DFT results

Q: What does HSE06 give for Sb substituting for Si in Sr3SiO5 (space group P4/ncc) (1 in 4) (remark: doubtful)?
A: The calculated widest gap in the density of states around EF is 1.857 eV.

Q: What does r2SCAN+rVV10 give for Sc₃InAl₄N₈ (space group Cm, #8)?
A: The calculated widest gap in the density of states around EF is 1.614 eV and the calculated energy of the lowest unoccupied state relative to the highest occupied state is 1.614 eV.

In experiments on NaCoF3 (Pnma), the ordered moment is 3.4 μB (for Co, 4.2 K).
Q: What does M06-SX give for post-perovskite NaCoF₃?
A: The calculated widest gap in the density of states around EF is 5.591 eV, the calculated energy of the lowest unoccupied state relative to the highest occupied state is 5.591 eV and the maximum site-projected spin moment is 2.806 μ_B.

In the lab, BaIn2O4 (monoclinic, P21/c) shows a band gap of 2.8 eV (powder, diffuse reflectance).
Q: What does RS-DDH+SOC give for BaIn₂O₄ (space group P2₁/m, #11)?
A: The calculated widest gap in the density of states around EF is 4.465 eV and the calculated energy of the lowest unoccupied state relative to the highest occupied state is 4.465 eV.

When In2O3 (Ia-3) is measured, the optical gap is 3.75 eV (undoped).
Task: estimate the r2SCAN result for Fe_In (site 1 of 2) in bixbyite In₂O₃ (1 in 16).
Answer: calculated widest gap in the density of states around EF 1.236 eV and calculated energy of the lowest unoccupied state relative to the highest occupied state 1.236 eV

Task: estimate the HSE06 result for Ge₅Si (space group R32, #155).
Answer: calculated widest gap in the density of states around EF 0.627 eV and calculated energy of the lowest unoccupied state relative to the highest occupied state 0.627 eV

Experiment gives HgS (F-43m) an optical gap of 0.54 eV (film, absorption edge from transmission and reflection).
Q: What does HSE06 give for β-HgS (space group F4̄3m, #216)?
A: The calculated widest gap in the density of states around EF is 0.376 eV and the calculated energy of the lowest unoccupied state relative to the highest occupied state is 0.376 eV.

Q: What does r2SCAN+rVV10 give for neutral V_O in Ba₃In₂O₄S₂ (space group I4/mmm, #139) (33-atom cell)?
A: The calculated widest gap in the density of states around EF is 0.629 eV and the calculated energy of the lowest unoccupied state relative to the highest occupied state is 0.629 eV.

Task: estimate the HSE06 result for P_S (site 1 of 4) in Mg₂Pb₅S₇ (space group C2/m, #12) (1 in 21).
Answer: calculated widest gap in the density of states around EF 0.362 eV and calculated energy of the lowest unoccupied state relative to the highest occupied state 0.000 eV

Task: estimate the HSE06 result for WMo3S6Te2 (space group P3m1).
Answer: calculated widest gap in the density of states around EF 0.789 eV and calculated energy of the lowest unoccupied state relative to the highest occupied state 0.789 eV

Q: What does HSE06 give for CsK₂ScP₂O₈ (space group P3̄m1, #164)?
A: The calculated widest gap in the density of states around EF is 6.158 eV and the calculated energy of the lowest unoccupied state relative to the highest occupied state is 6.158 eV.

Q: What does HSE03 give for S_Se (site 1 of 3) in a sheet of W₂Se₃Te (16.7% S)?
A: The calculated widest gap in the density of states around EF is 0.233 eV and the calculated energy of the lowest unoccupied state relative to the highest occupied state is 0.233 eV.

Task: estimate the HSE06 result for O_F in KPF₆ (space group R3̄, #148) (16.7% O).
Answer: calculated widest gap in the density of states around EF 4.408 eV, calculated energy of the lowest unoccupied state relative to the highest occupied state 3.679 eV, total spin moment per cell 1 μ_B and maximum site-projected spin moment 0.757 μ_B

Q: What does DD-r2SCANH give for F_O (next to 2 Cu) in LuCuO₃ (space group Pnma, #62) (1 in 24)?
A: The calculated widest gap in the density of states around EF is 0.355 eV, the calculated energy of the lowest unoccupied state relative to the highest occupied state is 0.355 eV, the total spin moment per cell is 1 μ_B and the maximum site-projected spin moment is 0.387 μ_B.

Q: What does r2SCAN0 give for Se_O (site 3 of 4) in BaTeO₄ (space group P2₁/c, #14) (1 in 32) (remark: doubtful: the cell isn't fully relaxed)?
A: The calculated widest gap in the density of states around EF is 4.837 eV and the calculated energy of the lowest unoccupied state relative to the highest occupied state is 4.837 eV.

Q: What does HSE06 give for Cu₂ZnSnS₄ (space group I4̄, #82)?
A: The calculated widest gap in the density of states around EF is 1.348 eV and the calculated energy of the lowest unoccupied state relative to the highest occupied state is 1.348 eV.

Q: What does TPSS give for Pb₅Sn₃SeTe₇ (space group R3m, #160)?
A: The calculated widest gap in the density of states around EF is 0.489 eV and the calculated energy of the lowest unoccupied state relative to the highest occupied state is 0.489 eV.

Measurements on CdS (P63mc) find a band gap of 2.58 eV (at 1.3 K).
Q: What does r2SCAN+D3(BJ) give for CdS (space group R3m, #160)?
A: The calculated widest gap in the density of states around EF is 1.636 eV and the calculated energy of the lowest unoccupied state relative to the highest occupied state is 1.636 eV.

When undoped Ca3GeO (Imma) is measured, the band gap is 0.8 eV (powder, diffuse reflectance).
Q: What does HSEsol give for Cl_O in cubic antiperovskite Ca₃GeO (1 in 8)?
A: The calculated widest gap in the density of states around EF is 0.231 eV, the total spin moment per cell is 1.001 μ_B and the maximum site-projected spin moment is 0.014 μ_B.

As measured, undoped PbO2 (β, P42/mnm) has an optical gap of 1.7 eV.
Task: estimate the HSE06 result for S_O in rutile PbO₂ (1 in 16).
Answer: calculated widest gap in the density of states around EF 0.354 eV and calculated energy of the lowest unoccupied state relative to the highest occupied state 0.354 eV

Q: What does HSE06 give for a neutral Na vacancy in K3NaZn2Sn2 (space group Pm) (32-atom cell) (remark: doubtful: the moment doesn't fit the electron count, so bands are partly filled on this k-mesh)?
A: The calculated widest gap in the density of states around EF is 0.317 eV, the calculated energy of the lowest unoccupied state relative to the highest occupied state is 0.000 eV, the total spin moment per cell is 0.750 μ_B and the maximum site-projected spin moment is 0.127 μ_B.

In the lab, Sr3Sc2Cu2O5Se2 (I4/mmm) shows a band gap of 2.9 eV.
Q: What does HSE06 give for Sr₃Sc₂Cu₂O₅Se₂ (space group I4/mmm, #139)?
A: The calculated widest gap in the density of states around EF is 2.786 eV and the calculated energy of the lowest unoccupied state relative to the highest occupied state is 2.786 eV.

In experiments on undoped ZrS3 (P21/m), the band gap is 1.91 eV.
Q: What does rVV10 give for In_Zr in ZrS₃ (space group P2₁/m, #11) (1 in 8)?
A: The calculated widest gap in the density of states around EF is 0.637 eV and the calculated energy of the lowest unoccupied state relative to the highest occupied state is 0.088 eV.

Q: What does LDA give for CaC₄O₄ (space group I4₁/amd, #141)?
A: The calculated widest gap in the density of states around EF is 3.885 eV and the calculated energy of the lowest unoccupied state relative to the highest occupied state is 3.885 eV.